DFT results

According to r²SCAN+rVV10, orthorhombic RaSe (space group Cmcm) has a mean atomic volume of 36.1 Å³ per atom.
At the DFT-r2SCAN level, MoGaGe (space group Fdd2) shows a mean atomic volume of 15.1 Å³ per atom.
At the DFT-r2SCAN level, rhombohedral Hf2Ni2Bi3 (space group R3m) shows a mean atomic volume of 24.3 Å³ per atom.
At the r²SCAN+rVV10 level, tetragonal BeSb2 (space group I41/amd) shows a mean atomic volume of 25.8 Å³ per atom.
According to r²SCAN+rVV10, hexagonal NaTaO2 (space group P-6m2) has a mean atomic volume of 10.8 Å³ per atom.
According to DFT-r2SCAN, monoclinic VP2 (space group C2/m) has a mean atomic volume of 13.6 Å³ per atom.
According to DFT-HSE06, triclinic Cu2ZnSnSe3S (space group P1) has a mean atomic volume of 22.6 Å³ per atom.
At the DFT-HSE06 level, rhombohedral MgIn2Se4 (space group R-3m) shows a mean atomic volume of 28.9 Å³ per atom.
According to DFT-PBE, orthorhombic Li4Sr3Ge2Sb2 (space group Immm) has a mean atomic volume of 24.8 Å³ per atom.
According to r²SCAN+D4, trigonal RhPt2Bi3 (space group P3m1) has a mean atomic volume of 23.4 Å³ per atom.
According to DFT-r2SCAN, orthorhombic LiB6C (space group Amm2) has a mean atomic volume of 7.4 Å³ per atom.
According to DFT-r2SCAN, TiIrGa (space group F-43m) has a mean atomic volume of 17.6 Å³ per atom.
According to DFT-r2SCAN, orthorhombic LiHSe (space group Ama2) has a mean atomic volume of 18.4 Å³ per atom.
According to DFT-r2SCAN, cubic HfSeS (space group F-43m) has a mean atomic volume of 24.6 Å³ per atom.
According to DFT-PBEsol, rhombohedral Th2PPo (space group R-3m) has a mean atomic volume of 28.3 Å³ per atom.
According to DFT-r2SCAN, MoSi2-type TaNi2 has a mean atomic volume of 12.9 Å³ per atom. In the lab, it shows a volume of 13.11 Å³/atom (diffraction).
According to r²SCAN+rVV10, cubic Rb2TlSbSe3 (space group P213) has a mean atomic volume of 34.5 Å³ per atom.
At the r²SCAN+rVV10 level, rhombohedral Rb4HCl2 (space group R-3m) shows a mean atomic volume of 39.5 Å³ per atom.
According to r²SCAN+rVV10, monoclinic In(TeO3)F (space group P21/c) has a mean atomic volume of 14.3 Å³ per atom. In experiments on it, the volume is 14.35 Å³/atom (293 K, diffraction).
According to DFT-r2SCAN, B6Bi (space group Pm-3m) has a mean atomic volume of 10.7 Å³ per atom.
According to r²SCAN+rVV10, SrLa2Pb2As4 (space group P-3m1) has a mean atomic volume of 29.9 Å³ per atom.
According to r²SCAN+rVV10, cubic CuZnAs (space group F-43m) has a mean atomic volume of 16.4 Å³ per atom.
According to DFT-r2SCAN, Y2CoCH2 (space group Immm) has a mean atomic volume of 13.4 Å³ per atom.
At the DFT-r2SCAN level, monoclinic Na4Zn3Ni9O16 (space group P2/m) shows a mean atomic volume of 9.4 Å³ per atom.